Simulation summary

SevenNet-l3i5 (machine-learned potential) gives Al2Ga5InP8 [I-4] an E_form of -0.45 eV/atom.

DFT-PBEsol gives the In2CS (11-20) surface [P3m1] (film 3.8 angstroms in thickness) a VBM depth below vacuum of 5.17 eV.

DFT-PBE gives NiZnSn2 [P-3m1] (under -2% of biaxial strain in the (0001) plane) an a of 4.156 angstrom and a lattice constant c of 5.140 angstrom.

DFT-PBEsol predicts that a neutral H interstitial in vacancy-ordered double perovskite Cs2SnCl6 [Fm-3m] (36-atom cell, from the pure elements) has an energy of formation of 1.04 eV.

DFT (r2SCAN) gives Hf2TiNb2C2N3 [Imm2] a D(E) averaged from about 0.4 eV below to about 0.4 eV above EF of 0.384 states/eV per atom and a mixing energy relative to Ti3Nb2C2N3 and Hf3Nb2C2N3 in the Imm2 structure of 5.098 meV per atom.

PBE+D3 gives the (100) surface of Hg2In [I4/mmm] (9.2 Å film) a calculated VBM–CBM gap of 0.00 eV.

DFT (r2SCAN) predicts that a free-standing 2D crystal of TiSe2 has a D(E) averaged from about 0.4 eV below to about 0.4 eV above EF of 0.188 states/eV per atom.

DFT-PBEsol predicts that Ga2AlP2As [Cm] has a softest optical mode frequency at q = 0 (negative if unstable) of 87.00 cm-1.

DFT-PBEsol gives a (001) film of CdO (about 12 Å thick, with Fe for the outermost Cd) a ⟨dNN⟩ of 2.176 angstrom, a thickness d from the bottommost to the topmost atom of 9.264 angstrom and a nearest-neighbor distance between a substituted site and the rest of the film of 1.993 angstrom.

PET-OMat-S (machine-learned potential) predicts that Al4SbAs3 [P-43m] has a bulk modulus B0 of 62 GPa.

HSE06@PBE predicts that the AlGa2PAs2 (11-20) surface [P3m1] (film 5.9 angstroms in thickness) has a calculated smallest direct gap of 1.184 eV.

DFT (r2SCAN) gives the Cd5SSe4 (100) surface [Imm2] (film 6.5 angstroms in thickness) a γ_surf of 0.41 J/m^2.

DFT-PBEsol predicts that WMoO6 [P-1] has an average distance between Mo and its 6 nearest neighbours of 1.923 angstrom.

Measurements on BaO2 (I4/mmm) find a volume of 16.33 Å³/atom (diffraction). DFT-PBEsol gives tetragonal BaO2 [I4/mmm] a volume per atom of 16.3 Å³/atom.

MACE-MPA-0 (machine-learned potential) gives the TiHfGe2Si2 (110) surface [F222] (film 6.5 angstroms in thickness) a γ_surf of 1.51 J/m^2.

DFT (LDA) gives the hexagonal NiSe (10-10) surface (film 9.4 angstroms in thickness) a ⟨dNN⟩ of 2.404 angstrom, a distance between the top and bottom atomic planes of the slab of 8.195 angstrom and a smallest interatomic separation of 2.392 angstrom.